Computed values

In2CS (R3m) by LDA => cell volume per atom 20 Å3/atom
Co9Mg5P7 (P-6), [0001] axis strained uniaxially by -2% by PBEsol => cell volume per atom 12 Å3/atom
CdSnO2 (Cmc21) by rev-vdW-DF2 => CBM effective mass 0.24 m_0
ScLa3O6 (R-3), under biaxial strain of -1% in the (11-20) plane by PBE => lattice constant c 11.39 Å, density 5.592 g/cc, mean nearest-neighbor separation 2.225 Å, shortest La–X distance (X in the first shell) 2.369 Å, longest La–X distance (X = first-shell neighbor) 2.511 Å, lattice strain Δd/d0 of the (11-20) planes 0.932 %
zinc-blende Si0.5Ge0.5 (F-43m) by GFN1-xTB (tight binding) => cell volume per atom 23 Å3/atom
Mo2WTaP4 (Pmm2) by revPBE+SOC => calculated bandgap energy 0.0 eV
SiO2 (Cc) by PBE => cell volume per atom 16 Å3/atom; vs lab value: volume = 14.74 Å³/atom (diffraction)
GePbCSn (P3m1) by PBEsol => density 7.425 g/cc, mean nearest-neighbor separation 2.402 Å, cell parameter a 3.572 Å, lattice constant c 24.92 Å, mean first-shell distance at the Pb site 2.251 Å
CsSb2Se6 (Fd-3m) by PBE => cell parameter a 13.59 Å, density 4.499 g/cc, mean nearest-neighbor separation 2.832 Å, shortest Se–X distance (X in the first shell) 2.703 Å, longest Se–X distance (X = first-shell neighbor) 2.703 Å
Ga2NAs (Pmn21) by r2SCAN => cell volume per atom 16 Å3/atom
FeSb2 (Pnnm), (010) biaxial strain, ε∥ = -2.25%, ε⊥ = 0 by MACE-MPA-0 (machine-learned potential) => total energy per atom referenced to zero strain 15.10 meV/atom, mean in-plane stress σ∥ (positive = tensile) -5.620 GPa
ordered Ge0.5Si0.5O2 (P321), under biaxial strain of -2% in the (0001) plane by PET-OMat-S (machine-learned potential) => cell volume per atom 17 Å3/atom
ZrOTe (F-43m) by GW (G0W0 from LDA) => calculated bandgap energy 0.9 eV
ordered PbHf0.5Ti0.5O3 (P4/mmm) by r2SCAN => calculated direct band gap 2.035 eV
Al2Ga4P3As3 (P3m1) by GFN1-xTB (tight binding) => B0 59 GPa
Al4GaYN6 (Cm), fixed ScGaAl4N6 cell by PBEsol (remark: doubtful) => harmonic mean of the directional hole effective masses 2.934 m_0
ordered In0.5Ga0.5Se (R3m) by SevenNet-0+D3(BJ) (machine-learned potential) => B0 32 GPa
Cd2NF (P-3m1), on the lattice of Ca2NF by LDA => density of electronic states g(E) within roughly 0.2 eV on either side of the Fermi level 0.194 states/eV per atom, mean carrier speed at the Fermi energy 2.060 10⁵ m/s
Nb2TaLi3O9 (Cm) by PBEsol => cell volume per atom 12 Å3/atom
Mg5ZnO6 (C2/m) by PBE => cell volume per atom 10 Å3/atom
PtTiSi (F-43m) by PBEsol => formation enthalpy -1.0 eV per atom
PdCo2 (P-3m1), [0001] axis strained uniaxially by +1.5% by LDA => density of electronic states g(E) within roughly 0.2 eV on either side of the Fermi level 0.918 states/eV per atom, mean carrier speed at the Fermi energy 3.610 10⁵ m/s, near-EF spin polarization -59.53 %, largest atomic spin magnetic moment 1.782 μ_B
Hf5C2N3 (C2/m) by MACE-MPA-0 (machine-learned potential) => cell volume per atom 12 Å3/atom
In3GaSe4, sheet, +2.4% uniaxial strain in its plane, at right angles to a shortest lattice vector by PBE => in-plane transverse strain -0.578 %